Computed values

r2SCAN meta-GGA predicts that Cu₂ZnSnSe₄ (I4̄2m) has a heat of formation of -0.47 eV/atom. As measured, Cu2ZnSnSe4 (I-4) has a formation enthalpy of -391.91 kJ/mol (298 K, calorimetry from elements).

DFT-LDA gives SnSbSe₂ (P2₁/m) (remark: doubtful: it includes the strain energy of another functional's geometry) a heat of formation of -0.22 eV/atom.

vdW-DF-cx gives SrMg₆Al₂ (P4/mmm) a heat of formation of -0.10 eV/atom.

SevenNet-l3i5 (machine-learned potential) predicts that MoPtGa (Cmmm) has a heat of formation of -0.22 eV/atom.

r2SCAN meta-GGA gives In₃Ga₄P₆As (R3m) a heat of formation of -0.41 eV/atom.

RPA@r2SCAN predicts that VGaSe₂ (R3̄m) has a heat of formation of -0.49 eV/atom.

r2SCAN-L gives Hf₆Ga₂Ge (P4/mmm) (remark: doubtful: it includes the strain energy of another functional's geometry) a heat of formation of 0.14 eV/atom.

WC gives ZrVPd₂Si₄ (Pmmm) a heat of formation of -0.53 eV/atom.

HSE06 hybrid DFT gives Na₂MnF₆ (P3̄1m) (spins ferromagnetic) a heat of formation of -2.71 eV/atom.

r2SCAN meta-GGA predicts that NbB₂ (R3̄m) has a heat of formation of -0.69 eV/atom. Measurements on NbB2 (hexagonal, P6/mmm) find a formation enthalpy of -246.9 kJ/mol.

r2SCAN+D3(BJ)-ATM predicts that C₆H₆Br₂N₂O (P1̄) has a heat of formation of -0.25 eV/atom.

HSE06 hybrid DFT predicts that TlCuSe (P63/mmc) has a heat of formation of -0.37 eV/atom. Experiment gives TlCuSe (P4/nmm) a formation enthalpy of -81.37 kJ/mol (298 K, EMF of cells with a Cu+ solid electrolyte).